First-principles data

1. Sn3ZnS4 (No. 156): r²SCAN theoretical density 3.730 g cm⁻³, mean NN distance 2.521 Å, unit cell dimension a 3.787 Å, c-axis length 19.71 Å, ⟨d⟩ from the Sn site to its 4 NNs 2.910 Å
2. GeSi2O6 (No. 5): PBE+U calculated VBM–CBM gap 4.55 eV
3. LaYAl2O6 (R32): GGA-PBEsol calculated VBM–CBM gap 4.52 eV
4. Au2AlSn (No. 187), under uniaxial strain of -2.25% in the [0001] direction, other dimensions fixed: GGA-PBEsol (remark: without LO-TO splitting) highest-frequency Γ mode without LO–TO splitting 212 1/cm
5. rutile-type CaBr2: GGA-PBEsol mean atomic volume 32.8 Å3/atom; vs observed: CaBr2 (Pnnm): volume = 32.74 Å³/atom (diffraction)
6. MgCd2Zn2Te5 (No. 160): GGA-PBE formation energy -0.53 eV per atom
7. Zr6TiN7 (No. 166), (0001) in-plane biaxial strain of +0.5%: LDA density of states within about 0.4 eV of the Fermi energy 0.337 states/eV per atom, E_strained − E_unstrained 0.808 meV/atom, average in-plane stress (tensile positive) 2.366 GPa
8. PbSnBr4 (No. 166): LDA modulus of rigidity (Hill average) 8.84 GPa, Hill Young's modulus E_H 23.23 GPa, elastic constant C11 36.30 GPa, elastic constant C12 15.40 GPa, elastic constant C13 15.61 GPa
9. AlSc4N5 (No. 166), (0001)-plane biaxial strain: +2%, cell clamped out of plane: GGA-PBEsol (remark: doubtful: the gap is so narrow that the bands may be crossed or inverted) calculated VBM–CBM gap 0.07 eV
10. MgCdS2 (No. 122): SevenNet-l3i5+D3(BJ) (machine-learned potential) elastic constant C44 21.63 GPa
11. gamma′-TiCo3: GGA-PBEsol density of states within about 0.2 eV of the Fermi energy 1.324 states/eV per atom, average band velocity magnitude at E_F 2.307 10⁵ m/s, spin polarisation near the Fermi level -42.26 %, largest atomic spin magnetic moment 0.915 μB, isotropically averaged Drude plasma energy 5.032 eV, orientation-averaged ρλ product 6.569 10⁻¹⁶ Ω m²
12. GdRu2Pb2 (No. 139): GGA-PBEsol density of states within about 0.2 eV of the Fermi energy 0.917 states/eV per atom, spin polarisation near the Fermi level -27.02 %, largest atomic spin magnetic moment 6.754 μB
13. HfZrTi2O8 (No. 12), (100) in-plane biaxial strain of +1%: GGA-PBEsol hole eff. mass (directional harmonic avg.) 2.001 mₑ, E_strained − E_unstrained 2.070 meV/atom, average in-plane stress (tensile positive) 3.055 GPa
14. NbNBr (Pmn21): GGA-PBEsol mean atomic volume 22.1 Å3/atom
15. A15 Zr3Au (Pm-3n): r²SCAN mean atomic volume 20.9 Å3/atom; vs observed: volume = 20.64 Å³/atom (diffraction)
16. AuSbSSe (No. 160): PBE+D3(BJ) theoretical density 8.164 g cm⁻³, mean NN distance 2.670 Å, unit cell dimension a 3.779 Å, c-axis length 21.20 Å, ⟨d⟩ from the Sb site to its 4 NNs 2.813 Å
17. CsCl-type NbRu: GGA-PBE (remark: doubtful: the cell is unstable against strain in DFT) elastic constant C11 138.9 GPa, elastic constant C12 286.0 GPa, elastic constant C44 72.06 GPa
18. PbSnSb2 (No. 160), 3 GPa: PET-MAD-S 1.6+D3(BJ) (machine-learned potential) mean atomic volume 36.2 Å3/atom
19. AgBr (No. 216), (001) in-plane biaxial strain of +1.5%: GGA-PBE calculated lowest direct bandgap 1.097 eV; vs observed: unstrained AgBr (phase not stated): smallest direct gap = 4.44 eV (4.2 K, exciton peak plus binding energy, optical absorption)
20. Sn2W2Se5Te3 (No. 156): LDA (remark: doubtful: it includes the strain energy of another functional's geometry) formation energy -0.11 eV per atom
21. FeCo2Ni (No. 10), same cell size and shape as FeCo2Pd: GGA-PBE density of states within about 0.2 eV of the Fermi energy 0.962 states/eV per atom, average band velocity magnitude at E_F 2.848 10⁵ m/s, spin polarisation near the Fermi level -65.07 %, largest atomic spin magnetic moment 2.762 μB
22. tetragonal GeO2, 4.5 GPa: RPBE+U calculated lowest direct bandgap 1.284 eV; vs observed: GeO2 (rutile, P42/mnm) at ambient pressure: band gap = 4.6 eV (single crystal, spectroscopic ellipsometry)
23. Ga3AlAs3Sb (No. 156), (10-10) in-plane biaxial strain of -2.4%: GGA-PBEsol E_strained − E_unstrained 11.64 meV/atom, average in-plane stress (tensile positive) -3.285 GPa
24. AsF5 (No. 87), (001) in-plane biaxial strain of +1%: LDA calculated lowest direct bandgap 4.129 eV